Computed values

r2SCAN run on Ag4Zn3Al2 [P-1] finished: transport spin polarization (negative if minority spins dominate) = 0.00 %, minimum directional plasma frequency = 6.34 eV, maximum plasma frequency over all directions = 7.36 eV, ρλ = 12.9 10⁻¹⁶ Ω m², best-axis resistivity scaling figure of merit ρ_0 × λ = 11.9 10⁻¹⁶ Ω m², product of bulk resistivity and mean free path along the least favourable axis = 14.3 10⁻¹⁶ Ω m²
HSE06 run on ZnSr₂AsN [P2₁/m], temperature: 300 finished: HSE06 lattice thermal conductivity κ_lat in the c direction at 300 K from the phonon Boltzmann equation = 2.37 W/mK
HSE06 run on LiNbO3-type ZnTiO3 [R3c] finished: calculated E_g (direct) = 4.59 eV [measured: ZnTiO3 (R-3): band gap = 3.1 eV]
r2SCAN run on Co₃FeGe [Cmcm] finished: crystallographic density D_x = 8.86 g/cm³, decomposition energy ΔE_d (compound minus competing phases) = 36 meV per atom, atomization energy per atom = 4.66 eV atom⁻¹, total DOS at the Fermi energy = 0.50 per eV per atom
r²SCAN with the coupling to phonons run on Ni3Sn4 [C2/m] finished: γ (r2SCAN) = 7.85 mJ/(mol K²)
r²SCAN, with independent particles run on VY₆O₁₂ [R3̄] finished: film k at 193 nm = 0.45, thin-film refractive index (n) at λ = 193 nm = 2.20
Boltzmann equation in r²SCAN+rVV10 run on KAuSe [Cmcm] finished: r2SCAN BTE coherent share of κ_lat at 300 K = 8.33 %, highest-to-lowest directional ratio of lattice thermal conductivity κ_l at 300 K obtained by solving the BTE with r2SCAN force constants = 3.13, 300 K lattice thermal conductivity (LTC) in the lowest-κ direction from r2SCAN Boltzmann transport calculations = 0.50 W/mK, mean fractional phonon linewidth at T = 300 K from r²SCAN Boltzmann transport calculations = 5.92 %, isotropically averaged lattice contribution to the thermal conductivity at 300 K (vdW-corrected r2SCAN) = 0.90 W/mK
r²SCAN+U run on nickel tellurite [R3̄] finished: E_f = -1.21 eV atom⁻¹
HSE06 run on BaSr2(PO4)2 [R-3m] finished: calculated E_g (direct) = 7.50 eV, crystallographic density D_x = 4.78 g/cm³, decomposition energy ΔE_d (compound minus competing phases) = 13 meV per atom
r²SCAN+U run on W₄Gd₂O₁₅ [P2₁/c] finished: V/N = 16.3 Å^3/atom
r2SCAN run on Sc2Rh3Ge5 [C2/c], (20-1) surface finished: specific surface energy = 1.05 J/m^2
r2SCAN run on Al₄MgCa [F4̄3m] finished: electrical resistivity of a square nanowire 8 nm wide at 300 K (r2SCAN) = 25.3 μΩ-cm
PBEsol run on Tc2Al [I4/mmm], (110) surface finished: vacuum work function = 4.71 eV
r2SCAN run on Ti₂Zn₃O₇ [Cmc2₁] finished: rigidity modulus = 77 GPa, elastic modulus = 200 GPa
r²SCAN+D4 run on terbium monobromide [R3̄m], (0001) face finished: specific surface energy = 0.09 J/m^2
HSE06 run on half-Heusler FeTaSb finished: calculated E_g = 1.59 eV [measured: band gap = 0.53 eV (room-temperature FTIR reflectance)]
the bands' velocities (r²SCAN, with PBEsol's spin-orbit correction) run on NiAs-type CuSn [P63/mmc] finished: Drude plasma frequency from r2SCAN, SOC-corrected where applicable = 8.18 eV
r²SCAN with independent particles and HSE06's gap, at long wavelengths run on SnMgBi₂O₆ [R3], gap: HSE06, wavelength: 589, thickness: 500 finished: independent-particle refractive index in the long-wavelength limit = 2.205, long-wavelength birefringence in the independent-particle approximation = 0.038
HSE06 with independent particles run on Cu₂SrSiSe₄ [I222] finished: HSE06 high-frequency dielectric constant in the independent-particle approximation = 6.22, absorption coefficient α at λ = 248 nm from the HSE06 band structure = 72.56 per μm
r²SCAN+rVV10 run on ErBO3 [C2/c] finished: E_f = -3.45 eV atom⁻¹
r²SCAN+rVV10 run on YSb3Se6 [P21/m] finished: E_f = -0.74 eV atom⁻¹
r²SCAN+rVV10 run on Bi₃Au [R3̄m] finished: bulk modulus K = 68 GPa
at 0 K, r²SCAN run on ScLiTeSe [P3m1] finished: maximum clamped Pockels coefficient r^S = 4.71 pm/V, clamped (n³r/ε)_max with ε along the field = 6.27 pm/V, largest n³r at constant strain = 87.3 pm/V
Meep, on r²SCAN run on AlFePu [P6̄2m] finished: ER of the wire-grid polarizer (WGP) at 365 nm = 28.5 dB, wire-grid transmittance T at λ = 365 nm = 66 %
r²SCAN+rVV10 run on LiSnP [P63mc] finished: E_f = -0.36 eV atom⁻¹
Meep, on r²SCAN run on BiY₂O₂ [I4/mmm] finished: ER of the wire-grid polarizer (WGP) at 365 nm = 11.6 dB, wire-grid transmittance T at λ = 365 nm = 77 %
phonons alone in PBEsol, at 300 K run on Nb₂Se₂S [P2₁/m] finished: electron mean free path λ (300 K) = 1.6 nm
r2SCAN run on CaGeN [P4/nmm], (210) surface finished: vacuum work function = 2.97 eV
r²SCAN+rVV10 run on ordered RhIn₀.₇₅Ga₀.₂₅ [Im3̄m] finished: V/N = 15.6 Å^3/atom
r2SCAN run on Al₃Fe₈ [R3̄m] finished: crystallographic density D_x = 6.54 g/cm³, decomposition energy ΔE_d (compound minus competing phases) = 58 meV per atom, atomization energy per atom = 4.51 eV atom⁻¹, total DOS at the Fermi energy = 1.06 per eV per atom
r2SCAN run on Ga₃RhYGe [Cmcm] finished: E_f = -0.63 eV atom⁻¹
r2SCAN run on half-Heusler CoNbSb [F4̄3m] finished: hyperbolic bandwidth = 0.00 eV, CIE 1976 a,b chroma = 7, lightness in CIE L*a*b* colour space = 80.3, CIELAB a* = -7, CIELAB b* = 1, lowest plasma energy E_p over electric-field directions = 3.02 eV